{"compound": "SiC (silicon carbide)", "space_group": "P3m1", "observed": "SiC (P63mc): longitudinal speed of sound = 12.13 km/s (ceramic, pressureless sintered Enhanced Hexoloy, residual porosity, density 3.156 g/cm3, ultrasonic); SiC (phase not stated): Young's modulus = 450 GPa (bulk form); SiC (α (mainly 6H), P63mc): Poisson's ratio = 0.16 (ceramic, hot-pressed, Al-based sintering aid, ultrasonic wave speeds); SiC (α, P63mc): shear modulus = 197 GPa, Vickers hardness = 2500 kgf/mm² (pressureless-sintered dense commercial ceramic)", "method": "PET-OMAD-S (machine-learned potential)", "Hill-averaged shear modulus GH [GPa]": 177.4, "VRH-averaged elastic modulus E [GPa]": 416.5, "energy difference ΔE with respect to the P63mc phase [meV per atom]": 1.07, "Voigt-Reuss-Hill Poisson ratio ν_VRH": 0.174, "Vickers hardness HV from an empirical formula [GPa]": 26.79, "longitudinal acoustic velocity (polycrystalline average) [km/s]": 11.82}
{"compound": "ordered GaP₀.₂As₀.₈", "space_group": "I-4m2", "method": "GFN1-xTB (tight binding)", "Hill-averaged shear modulus GH [GPa]": 29.97, "VRH-averaged elastic modulus E [GPa]": 76.79, "elastic stiffness coefficient c11 [GPa]": 103.2, "elastic stiffness coefficient c12 [GPa]": 27.91, "elastic stiffness coefficient c13 [GPa]": 44.10, "elastic stiffness coefficient c33 [GPa]": 87.37}
{"compound": "intermetallic Sr₂Cd₄TlIn", "space_group": "R-3m", "method": "PET-OMAD-S (machine-learned potential)", "Hill-averaged shear modulus GH [GPa]": 9.09, "VRH-averaged elastic modulus E [GPa]": 25.15, "elastic stiffness coefficient c11 [GPa]": 53.17, "elastic stiffness coefficient c12 [GPa]": 29.79, "elastic stiffness coefficient c13 [GPa]": 25.79, "elastic stiffness coefficient c33 [GPa]": 57.10}
{"compound": "ZnSnN₂ (zinc tin nitride)", "space_group": "P3m1", "method": "CHGNet 0.3.0 (machine-learned potential)", "Hill-averaged shear modulus GH [GPa]": 27.90, "VRH-averaged elastic modulus E [GPa]": 76.48, "elastic stiffness coefficient c11 [GPa]": 155.4, "elastic stiffness coefficient c12 [GPa]": 87.14, "elastic stiffness coefficient c13 [GPa]": 67.61, "elastic stiffness coefficient c33 [GPa]": 135.6}
{"compound": "indium aluminum gallium nitride (In₃Al₂GaN₆)", "space_group": "P31m", "method": "PET-OMat-S (machine-learned potential)", "Hill-averaged shear modulus GH [GPa]": 78.06, "VRH-averaged elastic modulus E [GPa]": 198.3, "elastic stiffness coefficient c11 [GPa]": 246.9, "elastic stiffness coefficient c12 [GPa]": 90.71, "elastic stiffness coefficient c13 [GPa]": 79.06, "elastic stiffness coefficient c33 [GPa]": 304.8}
{"compound": "CdO (cadmium(II) oxide)", "space_group": "F-43m", "method": "AM05", "Hill-averaged shear modulus GH [GPa]": 17.45, "VRH-averaged elastic modulus E [GPa]": 49.46, "energy relative to the rock-salt phase [meV per atom]": 38.45, "Voigt-Reuss-Hill Poisson ratio ν_VRH": 0.418, "longitudinal acoustic velocity (polycrystalline average) [km/s]": 4.361, "polycrystalline transverse sound velocity [km/s]": 1.640}
{"compound": "Cu", "space_group": "Fm-3m", "observed": "shear modulus = 48 GPa (bulk), Young's modulus = 117 GPa (hard temper), Poisson's ratio = 0.33 (fcc, approximate), longitudinal speed of sound = 5010 m/s, or 5.01 km/s (298 K, rolled), transverse speed of sound = 2.325 km/s (polycrystal, 295 K)", "method": "MACE-MPA-0 (machine-learned potential)", "Hill-averaged shear modulus GH [GPa]": 45.75, "VRH-averaged elastic modulus E [GPa]": 122.9, "energy difference ΔE with respect to the I4/mmm phase [meV per atom]": -34.74, "Voigt-Reuss-Hill Poisson ratio ν_VRH": 0.343, "longitudinal acoustic velocity (polycrystalline average) [km/s]": 4.681, "polycrystalline transverse sound velocity [km/s]": 2.286}
{"compound": "TiWCoAl", "space_group": "Pmmm", "method": "PET-OMat-S (machine-learned potential)", "Hill-averaged shear modulus GH [GPa]": 59.72, "VRH-averaged elastic modulus E [GPa]": 160.5, "Voigt-Reuss-Hill Poisson ratio ν_VRH": 0.344, "longitudinal acoustic velocity (polycrystalline average) [km/s]": 5.199, "polycrystalline transverse sound velocity [km/s]": 2.537, "θD^el [K]": 350.3}
{"compound": "Mg6Zn2CN", "space_group": "P4/mmm", "method": "PET-OMat-S (machine-learned potential)", "Hill-averaged shear modulus GH [GPa]": 43.31, "VRH-averaged elastic modulus E [GPa]": 107.2, "elastic stiffness coefficient c11 [GPa]": 123.3, "elastic stiffness coefficient c12 [GPa]": 39.73, "elastic stiffness coefficient c13 [GPa]": 41.10, "elastic stiffness coefficient c33 [GPa]": 123.1}
{"compound": "MgSn3O4", "space_group": "Cm", "method": "SevenNet-l3i5 (machine-learned potential)", "Hill-averaged shear modulus GH [GPa]": 15.84, "VRH-averaged elastic modulus E [GPa]": 39.55, "Voigt-Reuss-Hill Poisson ratio ν_VRH": 0.248, "longitudinal acoustic velocity (polycrystalline average) [km/s]": 3.051, "polycrystalline transverse sound velocity [km/s]": 1.766, "θD^el [K]": 222.0}
{"compound": "CuAl5", "space_group": "Amm2", "method": "EAM (force field)", "remark": "doubtful: it relaxed to a cell whose proportions differ from the given one's by over 8%", "Hill-averaged shear modulus GH [GPa]": 30.57, "VRH-averaged elastic modulus E [GPa]": 82.50}
{"compound": "C40 niobium disilicide", "space_group": "P6₄22", "observed": "shear modulus = 153.2 GPa (single crystal, resonant ultrasound spectroscopy), Young's modulus = 362.8 GPa (single crystal, resonant ultrasound spectroscopy), C11 = 380.2 GPa (single crystal, resonant ultrasound spectroscopy), C12 = 75.9 GPa (single crystal, resonant ultrasound spectroscopy), C13 = 88.3 GPa (single crystal, resonant ultrasound spectroscopy), C33 = 468 GPa (single crystal, resonant ultrasound spectroscopy)", "method": "PET-OMat-S (machine-learned potential)", "Hill-averaged shear modulus GH [GPa]": 122.8, "VRH-averaged elastic modulus E [GPa]": 297.2, "elastic stiffness coefficient c11 [GPa]": 321.3, "elastic stiffness coefficient c12 [GPa]": 72.82, "elastic stiffness coefficient c13 [GPa]": 93.17, "elastic stiffness coefficient c33 [GPa]": 388.0}